r2SCAN on r2SCAN+rVV10 geometries run on glassy Si₃N₄, one Ar atom (remark: not checked against measurements; a learned potential made the glass) finished: E(host + gas) − E(host) − E(free gas) at the most stable site (median of 5 cells) = 1.45 eV
r²SCAN run on cubic AuAl₂ (gold dialuminide) (Fm3̄m), chlorine incorporated on the aluminum sublattice (remark: not checked against measurements) finished: ΔEf relative to the most stable Cl site (Au-rich limit set by E_f = 0 for a native defect) = 0.00 eV, ΔEf relative to the most stable Cl site (Al-rich limit set by E_f = 0 for a native defect) = 1.39 eV, relative formation energy of Cl (most stable site = 0) at chemical potentials midway between the two limits = 0.00 eV
HSE06 on r2SCAN geometries run on amorphous Ga-Zn mixed oxide with a molar Ga-to-Zn ratio of 1:1, Ga atom (neighbours O at 1.82, 1.83, 1.84 and 1.88 Å; H at 2.08 Å; nearest metal Zn at 2.87 Å; 2.0 Å from the defect) at an O vacancy holding two H (charge +1; as two H on metals; the missing O was bonded to 2 Ga and 1 Zn; nearest metals Ga at 2.0 Å, Zn at 2.0 Å, Ga at 2.4 Å, Zn at 3.1 Å and Ga at 3.2 Å) (remark: a learned potential made the glass; the structure isn't a minimum in HSE06; this form is never the stable one in HSE06) finished: s-projected atomic spin population (PAW sphere) = -0.003 electrons, atomic p spin population (PAW sphere) = 0.003 electrons, atomic d spin population ρd within the PAW radius = 0.011 electrons
RPBE run on the bcc Mo(110) / C2/m Al8Mo3(010) junction, listed from the bottom up, matched at 26:2 surface cells, strained by up to 1.5%, each crystal's close-packed rows turned from the last one's by 16° (remark: the same calculation in r2SCAN missed its lab check; an idealized interface) finished: work of adhesion of Al₈Mo₃ on Mo = 3.31 J/m2
r2SCAN ΔSCF run on β-gallium sesquioxide, arsenic incorporated on the gallium sublattice, charge 0, on the Ga site with 6 O at 1.94 to 2.07 Å, atom: As with 6 O at 1.91 to 2.38 Å, part of the defect (remark: such values missed their lab check) finished: As 3d binding energy minus that of arsenic substituting for gallium in charge state +2 = -2.66 eV, initial-state term of ΔEB(As 3d) (reference: As on the Ga site, defect charge +2) = -2.87 eV, final-state relaxation contribution to the As 3d BE shift (reference: As on the Ga sublattice at charge +2) = 0.21 eV
optB88-vdW//rev-vdW-DF2 run on dissociation of adsorbed Si₃H₈ into SiH₃SiH₂SiH₂* and H* on Si-terminated t-MoSi₂(112) (tetragonal) (remark: not checked against measurements) finished: reaction energy for separately adsorbed reactants and products = -1.14 eV
PBEsol run on TiSi2-type titanium digermanide, a shortest, b intermediate, c longest finished: unit-cell edge length a = 4.9954 Å, b-axis length = 8.5295 Å, cell length c = 8.7288 Å [lab value: a = 8.618, b = 5.037, c = 8.796 Å (powder XRD, on the paper's own axes)]
r2SCAN+SOC + Boltzmann transport with a constant mean free path run on orthorhombic Mg₂Au (Pnma), geometry optimized at the r²SCAN level, axis convention b < a < c (remark: the same calculation in r2SCAN missed its lab check; a component's sign depends on the scattering that is assumed) finished: ordinary RH at 295 K (H ∥ a, low-field limit, negative if electron-like) = 0.756 ×10⁻¹⁰ m³/C, ordinary RH at 295 K (H ∥ b, low-field limit, negative if electron-like) = -0.004 ×10⁻¹⁰ m³/C, ordinary Hall coefficient R0 in the low-field limit (T = 295 K, H ∥ c, negative for electrons) = 1.61 ×10⁻¹⁰ m³/C, direction-averaged initial slope dρ_H/dB of the ordinary Hall resistivity at 295 K (negative if electron-like) = 0.788 ×10⁻¹⁰ m³/C
r2SCAN-D4//ωB97X-D3(BJ) run on the gas-phase dissociative electron attachment e⁻ + SiMe3(nPr) → SiMe3⁻ + nPr (remark: not checked against measurements) finished: thermodynamic threshold energy at 0 K = 2.76 eV
LAK run on cubic MoZn₇ (Fm3̄m), r²SCAN geometry finished: resistivity–mean free path product, constant-λ approximation = 15.5 ×10⁻¹⁶ Ω m²
B3LYP-D4/C-PCM with no outer waters run on NbO₂(OH)₃²⁻ (aq), distorted trigonal bipyramidal, singlet finished: internuclear distance between the most positively charged H and the O bonded to it = 0.968 Å, ZPE = 111.9 kJ mol⁻¹, coordination number of niobium = 5
LDA run on ZrO₂ (polar orthorhombic, No. 29) doped with Y and Nb on 6.25% and 6.25% of the cation sites respectively, zero stress, single Zr₂₈Y₂Nb₂O₆₄ SQS, lowest-energy unconstrained switching path found, 32 f.u. reversed (remark: not checked against measurements; its saddle is one of uniform reversal) finished: ferroelectric switching energy barrier = 26.2 meV per formula unit
LAK on r2SCAN geometries run on In-Ga-Zn oxide (amorphous, 1:3:6 metal atomic ratio), Zn atom (bonded to 3 O; to 4 O without the defect; 2.43 Å from the defect) at an O vacancy holding one H (charge +1; as H on metal; the missing O was bonded to 1 In and 2 Zn; nearest metals Zn at 1.9 Å, In at 2.1 Å, Zn at 2.4 Å, Zn at 3.0 Å and Zn at 3.0 Å) (remark: such values missed their lab check; a learned potential made the glass) finished: ⁶⁷Zn C_Q = 57.5 MHz
r2SCAN+rVV10//rev-vdW-DF2 run on Al(CH₃CH(CH₂)CH₃)(Me-amd)* → Al(Me-amd)* + CH₃CH(CH₂)CH₃* on the Al/Rh-terminated RhAl(110) surface, Me-amd: N,N'-dimethylacetamidinate (remark: this method puts whole depositions too far uphill) finished: reaction energy for separately adsorbed reactants and products = 0.11 eV
r²SCAN run on Ti at the symmetric (101̄3)[12̄10] tilt GB in Ru (hcp), dopant on Ru site, 1.5 dopant atoms/nm² finished: smallest distance between an titanium atom and any ruthenium atom = 2.71 Å, Ti solute Bader net charge = 1.47 e, expansion normal to the boundary relative to the clean boundary = 0.02 Å
rev-vdW-DF2 run on Si(100)-(2×1), with one H on each dimer atom, band of the Si-H stretch of SiH bonded to three Si (one mode per cell) at the reacting site before the step Si-H* + SiMe3(NMe2) → Si-SiMe3* + HNMe2, 1.2 nm² cell finished: d_avg of the bonds involved in the stretching mode = 1.505 Å
scalar-relativistic ωB97M-V run on two-atom system of uncharged Zn and Sr in free space, lowest-energy state found, with respect to the isolated atoms (remark: not checked against measurements) finished: interaction energy at a separation of 1.2 Å = 57.11 eV, interaction energy at a separation of 1.3 Å = 39.09 eV, interaction energy at a separation of 1.4 Å = 27.29 eV, interaction energy at a separation of 1.5 Å = 19.50 eV, interaction energy at a separation of 1.6 Å = 14.31 eV, interaction energy at a separation of 1.8 Å = 8.335 eV
DD-RSH-CAM run on hexagonal lanthanum sesquioxide (P3̄m1), interstitial carbon (remark: r2SCAN misplaces the host's 4f levels; a lower state may be missing; a charge may not be stable; the host's gap may be too wide; this method missed its lab check) finished: (0/-) level relative to the valence band maximum = 4.45 eV, (0/-) level's depth below the conduction band minimum = 1.84 eV, (-/2-) level relative to the valence band maximum = 4.63 eV, (-/2-) level's depth below the conduction band minimum = 1.65 eV
ωB97X-D3(BJ) run on gaseous IrOBr2⁺, singlet, cation of: dibromooxoiridium finished: Ir–O distance = 1.617 Å, center–ligand internuclear distance R(Ir–Br) = 2.264 Å, Br–Ir–Br angle = 109 degrees, Br–Ir–O angle = 125 degrees
r²SCAN run on α-quartz SiO2 (P3221), Hf on Si's site next to interstitial H, charge -1, atom: Si with 4 O at 1.63 to 1.67 Å and 1 H at 1.77 Å, 1.8 Å from the defect finished: net Bader charge on Si in the ground state = 3.19 e, Bader charge difference Δq of Si (defective minus pristine crystal) = -0.04 e
transition-state theory with Eckart tunneling on r2SCAN-D4//ωB97X-D3(BJ) run on metathesis reaction SiCl(CH₃)₃ + Si₂H₆ → SiHCl(CH₃)₂ + CH₃SiH₂SiH₃ in the gas phase (remark: not checked against measurements) finished: log10(k∞/cm³ molecule⁻¹ s⁻¹) at 100 °C = -52.8, log10(k∞/cm³ molecule⁻¹ s⁻¹) at 200 °C = -44.8, log10(k∞/cm³ molecule⁻¹ s⁻¹) at 300 °C = -39.6, log10(k∞/cm³ molecule⁻¹ s⁻¹) at 400 °C = -35.9
rev-vdW-DF2//r2SCAN+rVV10 run on W(110) (clean surface), reaction [C2H3O2]* + MoCl5 → Cl* + [C2H3O2]MoCl4* at a full inhibitor layer of acetic acid (bound by AcOH → C2H3O2* + ½ H2; 7.4 per nm²), less one molecule per cell,, lateral cell area: 1.48 nm² (remark: not checked against measurements; from a constrained structure, not a true saddle; the true top may be higher) finished: transition-state energy relative to the separated reactants = 1.51 eV
HSE06 ΔSCF on r2SCAN geometries run on low-density amorphous InGaZnO₄ (5.24 g/cm³), O atom (of those within 4 Å) whose 1s level changes most at an O vacancy (charge +2) (remark: not checked against measurements; a learned potential made the glass; without the cell's charged background, about 0.2 eV higher per unit of positive charge; some sites aren't minima in HSE06; most sites include a lasting rearrangement of the glass) finished: avg. ΔBE(O 1s) (32 sites, vs. mean O BE of the defect-free film) = 0.39 eV, XPS binding-energy shift of O 1s from the oxygen average in the defect-free film (lowest value among 32 sites) = -1.07 eV, highest O 1s core-level shift among 32 sites, relative to the mean O 1s binding energy of the defect-free film = 1.38 eV, chemical shift of the O 1s binding energy with respect to its average in the defect-free film, averaged over the 3 O atoms bound to 1 Ga and 2 Zn = 0.40 eV, avg. ΔBE(O 1s) (3 sites bonded to 2 In + 1 Ga + 1 Zn, vs. mean O BE of the defect-free film) = 0.46 eV, chemical shift of the O 1s binding energy with respect to its average in the defect-free film, averaged over the 3 O atoms bound to 2 In and 1 Zn = -0.35 eV
r2SCAN (VASP) run on cubic Ge (germanium) (Fd3̄m), Pb on Ge's site at the coherent twin boundary on (111), defect charge of 0 finished: net atomic charge of Pb from Bader analysis, site nearest the fault plane = 0.1 e, closest lead–germanium contact at the position nearest the plane of the fault = 2.643 Å, distance of the Pb atom from its nominal position when occupying the site nearest the fault plane = 0.01 Å, net atomic charge of Pb from Bader analysis, far from the fault = 0.1 e, shortest Pb–Ge bond length far from the fault = 2.640 Å, Pb off-site displacement (far from the fault plane) = 0.00 Å
r2SCAN+rVV10 run on O-modified H:Si₀.₅Ge₀.₅(100)-(2×1) (13.1 O adsorbed per nm², initially one H per dimer atom), lateral cell area of 1.23 nm² (remark: a rebuilt layer, which a real surface needn't reach; one random arrangement of the alloy) finished: mean Bader charge before modification of surface Si bonded to 1 O of the added atoms = 0.35 e, average bond length d_avg of unbroken back bonds to Ge and Si (pre-modification, surface Si that bonds to 1 added O) = 2.384 Å, ⟨d⟩ after modification (intact back bonds to Ge and Si, surface Si with 1 added O) = 2.363 Å
r2SCAN+rVV10 run on lone vanadium adatom on suspended monolayer 1H-MoS₂ with a molybdenum monovacancy, at the saddle point for penetration through the sheet finished: atom-to-midplane distance of the sheet = 1.89 Å, Bader partial charge of vanadium = 1.36 e, V magnetic moment (Hirshfeld) = 2.06 μ_B, total magnetic moment = 1 μ_B, shortest V–S distance d_min = 2.20 Å, deformation energy of the sheet = 0.64 eV
PBE0-D3(BJ) run on gaseous SnCl3(hmds), hmds: bis(trimethylsilyl)amido finished: R(Sn-Cl), central atom-ligand = 2.312 Å, R(Sn-N), central atom-ligand = 1.992 Å, IAO partial charge of the central Sn atom = 1.35 e, atoms-in-molecules (AIM) charge of the central Sn atom = 2.10 e
LDA run on rutile-structured TiO₂ with Be-for-Ti and F-for-O substitutions (1 and 2, respectively, per 8-f.u. supercell), stress-free monoclinic cell (Cm), most stable ordering examined, axes of the rutile prototype with a ≤ b, constant-strain values for one domain at 0 K (remark: the same calculation in r2SCAN+rVV10 missed its lab check; the cell is polar, so this may be a frozen ferroelectric's response; undoped rutile TiO2 comes out much too soft) finished: dielectric constant along c between fields of ±1 MV/cm = 83.1, c-axis induced polarization at E = 1 MV/cm = 7.27 μC cm⁻², dielectric energy density at an applied field of 1 MV/cm in the c direction = 3.59 J/cm³
RPBE run on Ag (Fm-3m), O migration by the interstitial mechanism, path: the lowest for long-range travel (remark: a doubtful electronic state; the same calculation in PBEsol missed its lab check) finished: migration volume ΔVm = ∂Em/∂P = 3.2 Å³, strain derivative of the migration barrier for biaxial strain in the (111) plane (tensile positive), minimum over orientations = -100 meV/%, biaxial strain sensitivity of the activation energy for migration, (111) plane, tension positive, signed maximum over orientations = 10 meV/%, dE_m/dε (uniaxial stress ∥ [100], tensile ε > 0) = -2 meV/%
PBEsol ΔSCF on r2SCAN+rVV10 geometries run on clean CoSi₂(111) with the surface stacking sequence Si/Co/Si, C atom (in CH3AlCl; bonded to 3 H and Al) of reacted AlMe2Cl (split into CH3AlCl (on Co and Si) and CH3 (on Si)), at a coverage of 0.91/nm² (remark: not checked against measurements; other products may be lower) finished: shift in C 1s binding energy from that of C bonded to 3 H and Al in gas-phase dimethylaluminum chloride (DMAC), after adding the surface's pre-adsorption work function = -1.31 eV
r²SCAN run on TaB2 (P6/mmm), Co on Ta's site (remark: not checked against measurements; the ideal crystal is unstable in this method) finished: solution energy of Co relative to bulk Co and bulk Ta = 1.16 eV
BEEF-vdW on rescaled rev-vdW-DF2 geometries run on Mg-doped Ti(0001) (one substitutional dopant, site 2.2 Å below the surface) (remark: the same calculation in rev-vdW-DF2 missed its lab check on pure metals; magnetic, but relaxed without spin) finished: E_f(Mg_Ti) with respect to solid Mg and Ti = 0.70 eV